Simulation summary

MoNbN2 in P-6m2, uniaxially strained by -1.6% along [0001] by PBE => unit cell dimension a 2.968 Å, unit cell dimension c 5.414 Å, crystal density 8.721 g/cm3, average nearest-neighbor distance 2.176 Å, shortest center-to-vertex distance in the Mo coordination polyhedron 2.169 Å, largest Mo–ligand distance in the first coordination shell 2.169 Å
SnGe5N8 in R-3m, +1% uniaxial strain along [1-100] by PBE => avg. transverse strain ε_T -0.200 %
InBPAs in R3m by PBE+D3(BJ) (remark: doubtful: the gap is so narrow that the bands may be inverted) => m_h* (harmonic average over directions) 0.103 m₀
Sc4O4TeSe in Cmmm by r2SCAN => crystal density 4.791 g/cm3, average nearest-neighbor distance 2.314 Å, unit cell dimension a 5.190 Å, lattice parameter b 11.59 Å, unit cell dimension c 5.190 Å, mean Sc-site bond distance (CN = 4) 2.089 Å
Mn2CoSn3O9 in C2/c by r2SCAN => magnetic moment per atom 0.00 μB per atom
CuBiOTe in P4/nmm, +1% (001) biaxial strain by PBE => unit cell dimension a 4.101 Å, unit cell dimension c 9.627 Å, crystal density 8.534 g/cm3, average nearest-neighbor distance 2.527 Å, shortest center-to-vertex distance in the Bi coordination polyhedron 2.382 Å, largest Bi–ligand distance in the first coordination shell 2.382 Å [measured: unstrained CuBiOTe (P4/nmm): a = 4.041, c = 9.524 Å]
ordered Si0.25Ge0.75 in P3m1 by LDA (remark: doubtful: the gap is so narrow that the bands may be inverted) => average electron effective mass 0.13 m₀
Ru3Ir in Imm2, +1.6% biaxial strain in the (100) plane by r²SCAN+rVV10 => density of states within about 0.2 eV of the Fermi energy 0.795 states/eV per atom, Fermi-surface average of v_F 6.044 10⁵ m/s
gamma-Si3N4 in Fd-3m, +0.8% biaxial strain in the (001) plane by mBJ => calculated smallest valence-to-conduction band gap at the same k-point 4.637 eV [measured: unstrained Si3N4 (γ, spinel, Fd-3m): band gap = 5.05 eV (direct)]
L10 FePt in P4/mmm by PBEsol => bulk modulus 234 GPa [measured: FePt (L1_0 tetragonal, P4/mmm): bulk modulus = 231 GPa (300 K, high-pressure synchrotron powder XRD)]
SbBN2 in R3m, on the lattice of AlBN2 by r2SCAN => density of states within about 0.2 eV of the Fermi energy 0.105 states/eV per atom
GeSe, ultrathin sheet, biaxial strain ε_∥ = +1.5% by PBEsol => lowest zone-centre optic mode frequency (negative when imaginary) 70.54 cm-1
MnCoTe2S2 in Pm, +3.6% biaxial strain in (001), no Poisson relaxation by PBE (remark: doubtful) => density of states within about 0.2 eV of the Fermi energy 0.672 states/eV per atom, DOS spin polarization near E_F 13.52 %, maximum local spin moment 2.890 μB, elastic strain energy 20.00 meV per atom, avg. in-plane stress (+ = tension) 4.397 GPa
PbGeO2 in P4/nmm by HSE06@PBE => calculated smallest valence-to-conduction band gap at the same k-point 2.402 eV
InAlSe2Te in Cm by PBE+D3(BJ) => shortest center-to-vertex distance in the Te coordination polyhedron 2.822 Å, largest Te–ligand distance in the first coordination shell 3.249 Å
TaV2MoSe6 in R3, +1.5% biaxial strain in the (0001) plane by PBE (remark: doubtful) => strain along the (0001) plane normal -1.656 %
B1 VC by AM05 => bulk modulus 327 GPa
Al3As2Sb in Imm2, +2% (001) biaxial strain by PBE+D3(BJ) => V/N 25.2 Å³ per atom
MoFeB in P-62m by revPBE => magnetic moment per atom 0.42 μB per atom
Ni2Cu3 in R-3m by PBEsol (remark: doubtful) => magnetic moment per atom 0.06 μB per atom
TaAs in I4_1md by PBEsol => lowest zone-centre optic mode frequency (negative when imaginary) 118.0 cm-1
hexagonal Gd2O3 in P-3m1 by SCAN => maximum local spin moment 6.833 μB
CuCo3 in P4/mmm by WC => calculated E_g 0.00 eV
Ta2NbN3 in Cm, -2.4% biaxial strain in the (001) plane by MACE-MPA-0 (machine-learned potential) => V/N 10.7 Å³ per atom